Computed values

tetragonal FeTe [P4/nmm] / DFT-LDA (remark: doubtful: the cells may be in different spin or electronic states, so their differences needn't come from the stated change) / G_Hill: 29.80 GPa / Hill-averaged Young's modulus: 78.26 GPa / elastic stiffness constant C11: 123.7 GPa / elastic stiffness constant C12: 91.14 GPa / elastic stiffness constant C13: 47.46 GPa / elastic stiffness constant C33: 68.54 GPa
Cu2AlGaO4 [Imm2] / SevenNet-0 (machine-learned potential) / G_Hill: 57.43 GPa / Hill-averaged Young's modulus: 154.1 GPa / Poisson's ratio νH in the Hill approximation: 0.341 / polycrystalline longitudinal elastic wave velocity vl: 6.561 km/s / polycrystalline transverse sound velocity: 3.222 km/s / elastic-constant Debye temperature TD: 487.4 K
low quartz (SiO2) / MACE-MPA-0 (machine-learned potential) / G_Hill: 42.37 GPa / Hill-averaged Young's modulus: 90.56 GPa / elastic stiffness constant C11: 86.01 GPa / elastic stiffness constant C12: 1.30 GPa / elastic stiffness constant C13: 12.15 GPa / elastic stiffness constant C33: 93.15 GPa [expt.: shear modulus 45 GPa (quartz, isotropic polycrystalline average), Young's modulus 76 GPa (quartz, single crystal, whisker, along whisker axis), C11 87 GPa (quartz, single crystal, 298 K, adiabatic), C12 7.04 GPa (quartz, single crystal), C13 11.91 GPa (quartz, trigonal, single crystal, 298 K), C33 105.75 GPa (quartz, trigonal, single crystal, 298 K)]
Cd8 Cs1 Y1 [C2/m] / PET-OMat-S (machine-learned potential) / G_Hill: 8.28 GPa / Hill-averaged Young's modulus: 21.37 GPa
wurtzite BP / rev-vdW-DF2 / G_Hill: 161.9 GPa / Hill-averaged Young's modulus: 365.1 GPa / energy relative to the P-6m2 phase: -418.9 meV/atom / Poisson's ratio νH in the Hill approximation: 0.128 / theoretical Vickers hardness (Hv, empirical model): 24.44 GPa [expt.: BP (F-43m): shear modulus 136 GPa, Young's modulus 362 GPa (polycrystal, nanoindentation), Poisson's ratio 0.19; BP (sphalerite, F-43m): microindentation hardness 3700 kgf/mm²]
Ba2 Nb1 O6 Sn1 [P4/mmm] / MACE-MPA-0 (machine-learned potential) / G_Hill: 69.27 GPa / Hill-averaged Young's modulus: 151.8 GPa / elastic stiffness constant C11: 144.8 GPa / elastic stiffness constant C12: 2.73 GPa / elastic stiffness constant C13: 21.52 GPa / elastic stiffness constant C33: 190.9 GPa
WS3 [Pm-3m] / PET-MAD-S 1.6 (machine-learned potential) / G_Hill: 32.47 GPa / Hill-averaged Young's modulus: 89.37 GPa / elastic stiffness constant C11: 242.2 GPa / elastic stiffness constant C12: 59.38 GPa / elastic stiffness constant C44: 13.39 GPa
PdAl2Sn2 [P-3m1] / PET-OMat-S (machine-learned potential) / G_Hill: 13.26 GPa / Hill-averaged Young's modulus: 37.17 GPa / elastic stiffness constant C11: 98.14 GPa / elastic stiffness constant C12: 71.11 GPa / elastic stiffness constant C13: 45.92 GPa / elastic stiffness constant C33: 69.16 GPa
ordered ZnS0.5Te0.5 [P3m1] / PET-MAD-S 1.6 (machine-learned potential) / G_Hill: 28.17 GPa / Hill-averaged Young's modulus: 72.69 GPa / elastic stiffness constant C11: 95.64 GPa / elastic stiffness constant C12: 40.11 GPa / elastic stiffness constant C13: 33.96 GPa / elastic stiffness constant C33: 112.8 GPa
Ba2 O6 Pb1 Sn1 [P4/mmm] / MACE-MPA-0 (machine-learned potential) / G_Hill: 65.27 GPa / Hill-averaged Young's modulus: 164.3 GPa / Poisson's ratio νH in the Hill approximation: 0.258 / polycrystalline longitudinal elastic wave velocity vl: 5.196 km/s / polycrystalline transverse sound velocity: 2.966 km/s / elastic-constant Debye temperature TD: 392.8 K
MgAl3B8 [Pmmm] / PET-MAD-S 1.6 (machine-learned potential) / G_Hill: 125.4 GPa / Hill-averaged Young's modulus: 305.2 GPa
Fe3 Pd5 [Pmm2] / EAM (force field) / G_Hill: 53.60 GPa / Hill-averaged Young's modulus: 146.6 GPa
Ga2Sb3P3As2 [Imm2] / PET-MAD-S 1.6 (machine-learned potential) / G_Hill: 18.36 GPa / Hill-averaged Young's modulus: 45.75 GPa
Sn [P63/mmc] / GFN1-xTB (tight binding) / G_Hill: 19.21 GPa / Hill-averaged Young's modulus: 51.92 GPa / elastic stiffness constant C11: 84.64 GPa / elastic stiffness constant C12: 46.16 GPa / elastic stiffness constant C13: 43.18 GPa / elastic stiffness constant C33: 90.05 GPa [expt.: Sn (I41/amd): Young's modulus 55 GPa (polycrystal, rolled); Sn (β, I41/amd): shear modulus 18 GPa]
wurtzite BeSe / DFT (PBE) / G_Hill: 52.26 GPa / Hill-averaged Young's modulus: 127.4 GPa / elastic stiffness constant C11: 150.6 GPa / elastic stiffness constant C12: 44.03 GPa / elastic stiffness constant C13: 29.20 GPa
ordered InP0.75Sb0.25 [R3m] / r2SCAN meta-GGA (remark: doubtful) / G_Hill: 11.99 GPa / Hill-averaged Young's modulus: 33.69 GPa / elastic stiffness constant C11: 81.59 GPa / elastic stiffness constant C12: 61.66 GPa / elastic stiffness constant C13: 33.42 GPa / elastic stiffness constant C33: 111.5 GPa
AlSb [F-43m] / RPBE+D3 / G_Hill: 29.86 GPa / Hill-averaged Young's modulus: 75.39 GPa / elastic stiffness constant C11: 79.97 GPa / elastic stiffness constant C12: 39.34 GPa / elastic stiffness constant C44: 38.66 GPa [expt.: shear modulus 31.9 GPa, Young's modulus 83 GPa (polycrystal, 298 K), C11 89.4 GPa (300 K), C12 43.41 GPa (zinc blende, 300 K), C44 41.5 GPa (300 K)]
Al2 N7 Sc5 [R-3m] / PET-OMat-S (machine-learned potential) / G_Hill: 146.6 GPa / Hill-averaged Young's modulus: 354.4 GPa / elastic stiffness constant C11: 408.0 GPa / elastic stiffness constant C12: 113.8 GPa / elastic stiffness constant C13: 81.48 GPa / elastic stiffness constant C33: 455.7 GPa
C2 Mo1 Si1 [P3m1] / PET-MAD-S 1.6 (machine-learned potential) / G_Hill: 82.02 GPa / Hill-averaged Young's modulus: 218.6 GPa / elastic stiffness constant C11: 369.9 GPa / elastic stiffness constant C12: 126.9 GPa / elastic stiffness constant C13: 118.0 GPa / elastic stiffness constant C33: 507.9 GPa
Al2 O6 Sc1 Ti1 [P-3m1] / PET-OMat-S (machine-learned potential) / G_Hill: 100.2 GPa / Hill-averaged Young's modulus: 256.7 GPa / elastic stiffness constant C11: 318.3 GPa / elastic stiffness constant C12: 145.4 GPa / elastic stiffness constant C13: 131.8 GPa / elastic stiffness constant C33: 302.0 GPa
Pb1 Se1 [Fm-3m], pressurized to 4 GPa / GFN1-xTB (tight binding) / G_Hill: 51.34 GPa / Hill-averaged Young's modulus: 133.4 GPa / elastic stiffness constant C11: 329.3 GPa / elastic stiffness constant C12: 1.19 GPa / elastic stiffness constant C44: 17.18 GPa / Poisson's ratio νH in the Hill approximation: 0.299 [expt.: Pb1 Se1 (Fm-3m) at ambient pressure: Young's modulus 64.8 GPa, Poisson's ratio 0.291 (isotropic average of measured elastic constants); Pb1 Se1 (clausthalite, Fm-3m) at ambient pressure: shear modulus 25.9 GPa; Pb1 Se1 (cubic, Fm-3m) at ambient pressure: C11 117.8 GPa (single crystal, 298 K); Pb1 Se1 (rock salt, Fm-3m) at ambient pressure: C12 19.7 GPa (77.4 K), C44 16.42 GPa (195.8 K)]
ordered Mo0.75W0.25Si2 [Immm] / MACE-MPA-0 (machine-learned potential) / G_Hill: 181.6 GPa / Hill-averaged Young's modulus: 442.6 GPa
half-Heusler LuNiBi / r2SCAN meta-GGA / G_Hill: 58.75 GPa / Hill-averaged Young's modulus: 145.8 GPa / elastic stiffness constant C11: 186.1 GPa / elastic stiffness constant C12: 47.67 GPa / elastic stiffness constant C44: 52.63 GPa
fluorite ZrO2 / DFT (PBEsol) / G_Hill: 110.3 GPa / Hill-averaged Young's modulus: 289.1 GPa / elastic stiffness constant C11: 548.9 GPa / elastic stiffness constant C12: 107.2 GPa / elastic stiffness constant C44: 66.52 GPa [expt.: Young's modulus 200 GPa (cubic, ceramic, 293 K), C11 410 GPa (cubic, single crystal), C12 110 GPa (cubic, single crystal), C44 60 GPa (cubic, single crystal); ZrO2 (baddeleyite, P21/c): shear modulus 97 GPa]
Mo1 Si8 Ti1 W2 [Cmmm] / PET-OMat-S (machine-learned potential) / G_Hill: 145.8 GPa / Hill-averaged Young's modulus: 349.0 GPa / Poisson's ratio νH in the Hill approximation: 0.197 / polycrystalline longitudinal elastic wave velocity vl: 7.215 km/s / polycrystalline transverse sound velocity: 4.434 km/s / elastic-constant Debye temperature TD: 608.3 K
Al1 Cu2 O4 Sc1 [P-3m1] / DFT-LDA / G_Hill: 60.59 GPa / Hill-averaged Young's modulus: 162.9 GPa / elastic stiffness constant C11: 250.7 GPa / elastic stiffness constant C12: 87.49 GPa / elastic stiffness constant C13: 117.3 GPa / elastic stiffness constant C33: 516.0 GPa
In3As2Sb [I-4m2] / DFT (PBEsol) (remark: doubtful) / G_Hill: 22.53 GPa / Hill-averaged Young's modulus: 58.86 GPa / elastic stiffness constant C11: 83.46 GPa / elastic stiffness constant C12: 28.81 GPa / elastic stiffness constant C13: 39.93 GPa / elastic stiffness constant C33: 71.22 GPa
Cd1 Hg2 S1 Te2 [P3m1] / MACE-MPA-0 (machine-learned potential) / G_Hill: 13.29 GPa / Hill-averaged Young's modulus: 35.49 GPa / elastic stiffness constant C11: 58.49 GPa / elastic stiffness constant C12: 28.17 GPa / elastic stiffness constant C13: 21.84 GPa / elastic stiffness constant C33: 62.23 GPa
Co6 Ga2 Ge1 Mn3 [P-3m1] / MACE-MPA-0 (machine-learned potential) / G_Hill: 91.17 GPa / Hill-averaged Young's modulus: 233.5 GPa / elastic stiffness constant C11: 338.8 GPa / elastic stiffness constant C12: 115.3 GPa / elastic stiffness constant C13: 79.60 GPa / elastic stiffness constant C33: 369.6 GPa
beta-tin Si / PET-OMAD-S (machine-learned potential) / G_Hill: 46.27 GPa / Hill-averaged Young's modulus: 122.0 GPa / energy relative to the Cmcm phase: 93.67 meV/atom / Poisson's ratio νH in the Hill approximation: 0.318 / polycrystalline longitudinal elastic wave velocity vl: 7.476 km/s / polycrystalline transverse sound velocity: 3.863 km/s [expt.: Si (Fd-3m): shear modulus 66.7 GPa (298 K, Voigt-Reuss-Hill average), Young's modulus 169 GPa (single crystal, bulk crystal), longitudinal speed of sound 9101 m/s, transverse speed of sound 5.34 km/s; Si (diamond cubic, Fd-3m): Poisson's ratio 0.28 (300 K, (100) orientation)]
NaCl-type ThC / MACE-MPA-0 (machine-learned potential) / G_Hill: 64.72 GPa / Hill-averaged Young's modulus: 167.9 GPa / elastic stiffness constant C11: 224.7 GPa / elastic stiffness constant C12: 94.29 GPa / elastic stiffness constant C44: 64.40 GPa / Poisson's ratio νH in the Hill approximation: 0.297
Cd3 Hg3 Mg2 S8 [P222] / PET-OMAD-S+D3(BJ) (machine-learned potential) / G_Hill: 15.49 GPa / Hill-averaged Young's modulus: 42.97 GPa / Poisson's ratio νH in the Hill approximation: 0.387 / polycrystalline longitudinal elastic wave velocity vl: 3.916 km/s / polycrystalline transverse sound velocity: 1.684 km/s / elastic-constant Debye temperature TD: 197.4 K